DFT results

compound, symmetry, case, theory, remark, result, observed
MnIr2NiAl4, Cmmm, -, DFT (PBEsol), -, formation energy per atom -0.67 eV per atom, -
rhombohedral KLi6VO6, R-3m, -, PBE+U, -, volume 9.7 Å³ per atom, -
tetragonal Zr2Ir, I4/mcm, "+1% biaxial strain in the (001) plane, other dimensions held", WC, -, electronic density of states near the Fermi level (within about 0.2 eV) 1.107 states/eV per atom, -
orthorhombic ordered YGa0.5Al0.5N2, Cmmm, -, DFT-LDA, -, E − E(P2/m ordering) 121.6 meV atom⁻¹, -
orthorhombic ordered CdSe0.5S0.25Te0.25, Pmm2, -3% uniaxial strain along [100], r²SCAN+D3(BJ), -, mh* (harmonic average over directions) 0.498 mₑ, -
rhombohedral ordered Ga0.2Sc0.8N, R-3m, -, DFT (PBEsol), -, formation energy per atom -1.69 eV per atom, -
α-Al2O3, -, -, DFT (PBE), without LO-TO splitting, top zone-centre optical mode 720 cm-1, "highest zone-centre phonon 751 cm⁻¹ (corundum, ceramic, Raman backscattering)"
monoclinic LiAgGeS3, P21, -1% biaxial strain in the (001) plane, PET-OMat-S (machine-learned potential), -, volume 21.6 Å³ per atom, -
rhombohedral TiMoCN, R3m, -, SCAN, doubtful: it includes the strain energy of another functional's geometry, formation energy per atom -0.84 eV per atom, -
Ca4SnAs, I4mm, -, DFT (PBEsol), -, volume 28.7 Å³ per atom, -
hexagonal Li9Pb4, P63/mmc, -, DFT (PBE), -, ρ 5.554 g/cm^3; average nearest-neighbor distance ⟨dNN⟩ 2.866 Å; a-axis lattice constant 4.829 Å; lattice parameter c 26.39 Å; mean distance between the Pb site and its first-shell neighbors 3.114 Å, -
Sn4PbGe3, Pm, +0.75% shear strain between [010] and [001], GFN1-xTB (tight binding), -, energy difference ΔE with respect to the unstrained lattice 0.080 meV atom⁻¹; τ_shear 0.109 GPa, -
tetragonal CaTi2SnO6, P4/mmm, on the lattice of PbTi2SnO6, DFT (PBEsol), -, min. optical phonon freq. at Γ (imag. as negative) -182.8 cm-1, -
zinc-blende GaP, -, +4.5% shear strain between [110] and [001], DFT (r2SCAN), -, energy difference ΔE with respect to the unstrained lattice 9.175 meV atom⁻¹; τ_shear 3.189 GPa, -
tetragonal LaInSb, I41md, at 2 GPa, LDA+SOC, -, electronic density of states near the Fermi level (within about 0.2 eV) 0.428 states/eV per atom, -
orthorhombic SnF2, -, -, DFT (PBEsol), -, formation energy per atom -2.24 eV per atom, "SnF2 (C2/c): formation enthalpy -672.1 kJ/mol (at 298 K, by solution calorimetry)"
tetragonal SrPbTi2O6, P4/mmm, at 6 GPa, DFT (PBE), doubtful, electron band mass 0.63 mₑ, -
rhombohedral ordered Mg0.2Zn0.8S0.8Se0.2, R3m, -, MACE-MPA-0 (machine-learned potential), -, polycrystalline shear modulus in the Voigt-Reuss-Hill approximation 27.55 GPa; Young's modulus E in the Hill approximation 72.21 GPa; stiffness matrix element C11 103.5 GPa; stiffness matrix element C12 49.33 GPa; stiffness matrix element C13 36.77 GPa; stiffness matrix element C33 119.6 GPa, -
orthorhombic ordered Hf0.5Zr0.5Ge, Pmmn, -, LAK, -, electronic density of states near the Fermi level (within about 0.4 eV) 0.372 states/eV per atom, -
LiAg2, P-62m, -1.2% uniaxial strain along [1-100], RPBE, "doubtful: the k-mesh, or the interpolation on it, may be too coarse", electronic density of states near the Fermi level (within about 0.2 eV) 0.253 states/eV per atom, -
monoclinic InSe, -, -, SevenNet-0+D3(BJ) (machine-learned potential), doubtful: it relaxed to a cell whose proportions differ from the given one's by over 8%, volume 25.5 Å³ per atom, -
hexagonal ordered Hf0.5Zr0.5, P-6m2, at 3 GPa, rev-vdW-DF2, -, electronic density of states near the Fermi level (within about 0.2 eV) 0.892 states/eV per atom; average Fermi velocity 3.080 10⁵ m/s, -
rock-salt SnSb, Fm-3m, -1% uniaxial strain along [001], DFT (r2SCAN), -, ρ 6.953 g/cm^3; average nearest-neighbor distance ⟨dNN⟩ 3.039 Å; smallest first-neighbour distance of antimony 3.039 Å; first-shell Sb bond distance (max.) 3.074 Å; average strain perpendicular to the loading direction 0.141 %, "unstrained SnSb (B1, Fm-3m): density 6.94 g/cm³"
trigonal CaAl2Ge2, P-3m1, -, DFT-LDA, -, electronic density of states near the Fermi level (within about 0.2 eV) 0.121 states/eV per atom, -
orthorhombic VNbO4, Cmmm, -, PBEsol+U, doubtful: the cell isn't fully relaxed, magnetization M 0.33 μB/atom, -
orthorhombic TiAgCoAl, Pmmm, -, PET-OMat-S (machine-learned potential), -, volume 14.8 Å³ per atom, -
Bi2Te3, -, sheet, revPBE, -, EA 4.36 eV, -
wurtzite ZnS, P63mc, "-3% uniaxial strain along [11-20], other dimensions held", SevenNet-0+D3(BJ) (machine-learned potential), -, energy difference ΔE with respect to the unstrained lattice 6.625 meV atom⁻¹; uniaxial stress σ (positive in tension) -3.676 GPa, -
trigonal Pt2Al3, P-3m1, -, DFT (r2SCAN), -, formation energy per atom -1.09 eV per atom, formation enthalpy -475 kJ/mol (quoted from the de Boer and Pretorius compilations)
hexagonal Li3N, P6/mmm, +1% biaxial strain in the (0001) plane, PET-OMAD-S+D3(BJ) (machine-learned potential), -, min. optical phonon freq. at Γ (imag. as negative) -73.24 cm-1, -
Ni3Si, Pm-3m, -, GFN1-xTB (tight binding), -, min. optical phonon freq. at Γ (imag. as negative) -43.29 cm-1, -
AlPSe3, R-3, -, r²SCAN+rVV10, -, ρ 4.366 g/cm^3; average nearest-neighbor distance ⟨dNN⟩ 2.394 Å; a-axis lattice constant 6.379 Å; lattice parameter c 19.09 Å; mean distance d_avg of the 6 nearest atoms from the Al site 2.560 Å, -